DFT results

At the r2SCAN+U level, Sr2Cr2F10·H2O [Cmce] shows an atomic volume of 12.1 Å³ per atom. In the lab, it shows a volume of 12.13 Å³/atom (295 K, diffraction).